DFT results

According to HSE, Cs2CdPbBr6 in Fm-3m, no. 225 has a calculated energy band gap of 2.63 eV.
According to GGA-PBEsol, Hg2ZnN2 in I4/mmm (on the lattice of Cd2ZnN2) has a calculated energy band gap of 0.00 eV.
At the GGA-PBEsol level, cubic lanthanum aluminium oxide (-3% uniaxial deformation along [001]) shows a calculated energy band gap of 3.10 eV. When unstrained LaAlO3 (amorphous) is measured, the band gap is 5.6 eV.
According to GW (G₀W₀@PBE), Ga2AlAs3 in I-4m2, no. 119 has a calculated energy band gap of 1.41 eV.
At the revPBE level, monoclinic gallium sesquioxide ((001) plane strained biaxially by +4.5%) shows a calculated energy band gap of 1.64 eV. When unstrained Ga2O3 (C2/m) is measured, the band gap is 4.9 eV (direct).
According to GGA-PBE, BaSrHf2O6 in P4/mmm, no. 123 (at a pressure of 9 GPa) has a calculated energy band gap of 3.76 eV.
According to LAK, Ru6GeSi in R-3m, no. 166 has a calculated energy band gap of 0.00 eV.
At the GGA-PBEsol level, TaGaB4 in Pmmm, no. 47 shows a calculated energy band gap of 0.00 eV.
At the GGA-PBEsol level, LaIr3GeSi in P6/mmm, no. 191 ((0001) plane strained biaxially by -1.5%) shows a calculated energy band gap of 0.00 eV.
According to HSE, Rb3ScI6 in Fm-3m, no. 225 (constrained to the K3ScI6 lattice) has a calculated energy band gap of 3.63 eV.
According to GW (G₀W₀@PBE), tetragonal bismuth(III) oxychloride has a calculated energy band gap of 3.60 eV. Measurements on it find a band gap of 3.19 eV.
At the HSE06@PBE level, LaYAl2O6 in I-42m (-0.8% uniaxial strain along [100]) shows a calculated energy band gap of 5.41 eV.
At the GGA-PBEsol level, Ga3Al2InN3P3 in P31m, no. 157 ((11-20) plane strained biaxially by -1.5%) shows a calculated energy band gap of 0.00 eV.
At the PBE0 level, sodium metaniobate in R3m, no. 160 shows a calculated energy band gap of 4.64 eV. In the lab, NaNbO3 (Pbcm) shows a band gap of 3.4 eV (approximate typical value).
According to r2SCAN+SOC, PtCd2 in Fm-3m, no. 225 (constrained to the PtGa2 lattice) has a calculated energy band gap of 0.00 eV.
At the GGA-PBE level, MoWS2Se2 in P3m1, no. 156 shows a calculated energy band gap of 0.50 eV. In the lab, MoWS2Se2 (alloy, P63/mmc) shows an optical gap of 1.74 eV (nanostructure, UV-Vis absorbance).
At the HSE level, cubic Cs2NaFeF6 in Fm-3m shows a calculated energy band gap of 5.11 eV.
At the HSE06@PBE level, W2MoS3Se3 in Cm, no. 8 ((001) plane strained biaxially by -1.5%) shows a calculated energy band gap of 1.35 eV.
According to GW (G₀W₀@LDA), SiGe in P3m1, no. 156 has a calculated energy band gap of 0.69 eV. In experiments on Si0.5Ge0.5 (alloy, amorphous), the optical gap is 1.45 eV (film, hydrogenated a-Si,Ge:H, about 50 at.% Ge, glow discharge, Tauc plot).
According to rSCAN, HfSi2O6 in C222, no. 21 has a calculated energy band gap of 5.51 eV.
At the GGA-PBEsol level, Ga4AlN5 in I-4m2, no. 119 ((100) plane strained biaxially by +1.5%) shows a calculated energy band gap of 1.65 eV. Measurements on Al0.2Ga0.8N (alloy, P63mc) find an optical gap of 3.88 eV (film, n-type, on sapphire, from transmission cut-off near 320 nm, nominal composition, optical transmission).
At the rev-vdW-DF2 level, HfSnS4 in Cmmm, no. 65 shows a calculated energy band gap of 0.00 eV.
At the rev-vdW-DF2 level, PbHfCO in P3m1, no. 156 (at a pressure of 6 GPa) shows a calculated energy band gap of 0.00 eV.
According to GGA-PBE, Ga8P7As in R3 (+2% biaxial strain in the (0001) plane) (remark: doubtful: the gap is so narrow that the bands may be crossed or inverted) has a calculated energy band gap of 0.08 eV.
At the DFT-LDA level, rhombohedral chromic bromide shows a calculated energy band gap of 1.12 eV. In experiments on it, the optical gap is 1.68 eV (4.2 K, optical absorption).
At the HSE06@PBE level, GeSi5 in Pm, no. 6 ([010]–[001] shear strain: +2.4%) shows a calculated energy band gap of 0.90 eV.
At the SCAN level, Au2AlSn in P-6m2, no. 187 (under uniaxial strain of -2.25% in the [0001] direction, other dimensions fixed) shows a calculated energy band gap of 0.00 eV.
At the HSE level, rhombohedral BiAlO3 in R3c, no. 161 shows a calculated energy band gap of 4.11 eV.
According to PW91, GePbCSn in P3m1 has a calculated energy band gap of 0.00 eV.
At the GGA-PBEsol level, WTi2VS8 in Cmm2, no. 35 shows a calculated energy band gap of 0.00 eV.
According to r²SCAN, Ti4CrAlN2 in P-6m2 has a calculated energy band gap of 0.00 eV.
At the GGA-PBEsol level, TaTiAl6 in P-6m2, no. 187 shows a calculated energy band gap of 0.00 eV.